Compound	Space group	System	Method	Remark	Result	experimental value
CuSnSb (copper tin antimonide)	Pmn21	-	PBEsol	-	intrinsic resistivity at 300 K 17 μΩ-cm	-
L12 Pt3Pd	-	-	PBEsol	doubtful	intrinsic resistivity at 300 K 9 μΩ-cm	-
AlCu intermetallic	P6/mmm	-	r2SCAN	-	cell volume per atom 15 A^3/atom	AlCu (C2/m): volume = 14.03 Å³/atom (diffraction)
SrMgZn2Si2 (strontium magnesium zinc silicide)	P-3m1	-	optB86b-vdW	-	N(E) within ~0.2 eV of EF 0.190 states/eV per atom	-
AgAu3C4N4S4	Pm	-	PBEsol	-	electron effective mass m* 0.79 m0	-
HfTiVSi6	Cm	-	LDA	doubtful: it includes the strain energy of another functional's geometry	E_form -0.4 eV per atom	-
ScCuAl2	P4/mmm	-	HISS	-	N(E) within ~0.2 eV of EF 0.409 states/eV per atom; average band velocity magnitude at EF 7.277 10⁵ m/s; polycrystalline shear modulus in the Voigt-Reuss-Hill approximation 67.21 GPa; isotropic Young's modulus in the Voigt–Reuss–Hill (VRH) scheme 162.6 GPa; C11 162.5 GPa; C12 58.14 GPa	-
MgCd2ZnS4 (magnesium cadmium zinc sulfide)	R3m	-	M06-2X	-	theoretical lowest direct bandgap 4.941 eV	-
NaLaTe2 (sodium lanthanum telluride)	R-3m	-	PET-MAD-S 1.6 (machine-learned potential)	-	E_form -1.7 eV per atom	-
AuAl	P213	-	EAM (force field)	-	cell volume per atom 17 A^3/atom	-
Gd2MnCo2 intermetallic	Immm	-	PBEsol	not the ground state	cell volume per atom 17 A^3/atom	-
anti-CdCl2-type diyttrium carbide	-	biaxially strained by -0.8% in the (0001) plane	r2SCAN	-	strain perpendicular to the (0001) plane 0.303 %	-
RbCdSb (rubidium cadmium antimonide)	P63/mmc	-	r2SCAN	-	electron effective mass m* 0.04 m0	-
TaRuC (tantalum ruthenium carbide)	P-62m	lattice fixed to that of ZrRuC	WC	-	theoretical band gap Eg 0.0 eV	-
PtPbSeTe	Amm2	-	optB88-vdW	-	theoretical band gap Eg 0.0 eV	-
Ga2SSe2	Imm2	-	HSE06	-	theoretical band gap Eg 2.4 eV	-
Co4AlGa2Ge (cobalt aluminum gallium germanide)	Pmmm	-	r2SCAN	doubtful: two programs disagree under PBEsol	density 8.477 g/cm³	-
CdHgZn2Te4 (cadmium mercury zinc telluride)	P-4m2	-	PBEsol+D3	-	C13 52.55 GPa; C33 72.12 GPa; C44 9.44 GPa; polycrystalline Poisson's ratio ν (Hill average) 0.407; longitudinal acoustic velocity (polycrystalline average) 3.337 km/s; transverse acoustic velocity vT in polycrystalline form 1.321 km/s	-
Ca4SSe3	Cmmm	-2.4% biaxial strain in the (001) plane	PET-OMAD-S (machine-learned potential)	-	strain energy per atom 10.01 meV/atom; half-trace of the in-plane stress tensor (compression negative) -2.817 GPa	-
Mg4ZnS3Se2	R3m	-	LDA+U	-	theoretical band gap Eg 2.4 eV	-
Cd4ZnS4Se	R3m	+3.6% biaxial strain parallel to (0001), zero out-of-plane strain	PBEsol	-	lowest optical phonon frequency at Γ (imaginary shown as negative) 31.39 cm-1	-
NbWO4 (niobium tungsten oxide)	P2/m	-	rVV10	without LO-TO splitting	ω_max(Γ) 580 cm-1	-
double perovskite Sr2CrSbO6	C2/m	-	r2SCAN	without LO-TO splitting	ω_max(Γ) 791 cm-1	-
YSc2InN4 (yttrium scandium indium nitride)	Cmmm	biaxially strained by -0.5% in the (001) plane	r2SCAN	-	maximum first-shell bond length around scandium 2.333 angstrom; strain perpendicular to the (001) plane 0.263 %	-